Calculated properties

According to HSE06, Hf2ZrNi4Ge2Si2 (Imm2) has a calculated energy band gap of 0.00 eV.

At the HISS level, the (001) surface of TaCo2B4 (Immm) (6.2 Å film) shows a calculated energy band gap of 0.00 eV.

At the r2SCAN level, the barium platinum phosphide BaPt2P3 (P21/c, no. 14) shows a calculated energy band gap of 0.16 eV.

According to MS0, a Sc2SeSi(010) slab (Cmcm, no. 63) (film 10.4 angstroms in thickness) has a calculated energy band gap of 0.00 eV.

At the SCAN level, a (11-20) slab of lead selenide PbSe (P63/mmc, no. 194) (film 8.4 angstroms in thickness) shows a calculated energy band gap of 0.94 eV. Measurements on bulk PbSe (Fm-3m) find a band gap of 0.26 eV (295 K, optical absorption edge).

According to HSE06, the calcium gallium nitride Ca4Ga2N (I41/amd, no. 141) has a calculated energy band gap of 0.00 eV.

According to LDA, an As4GaIn4N(100) slab (I-4, no. 82) (film 4.5 angstroms in thickness) has a calculated energy band gap of 0.20 eV.

At the HISS level, an intermetallic EuCuGa3(100) slab (I4mm, no. 107) (film 8.4 angstroms in thickness) (remark: not the ground state) shows a calculated energy band gap of 0.00 eV.

At the HSE12s level, a (110) slab of calcium titanium fluoride CaTiF6 (Fm-3m, no. 225) (film 11.6 angstroms in thickness) shows a calculated energy band gap of 6.49 eV.

According to r2SCAN+SOC, a (100) slab of lanthanum palladium phosphide La2Pd4P3 (I-4m2, no. 119) (film 4.2 angstroms in thickness) has a calculated energy band gap of 0.00 eV.

At the HISS level, AlFeMnMoV (R3m, no. 160) shows a calculated energy band gap of 0.00 eV.

At the rMS-RPBEl level, intermetallic LaSnBi2 (C2/m, no. 12) shows a calculated energy band gap of 0.00 eV.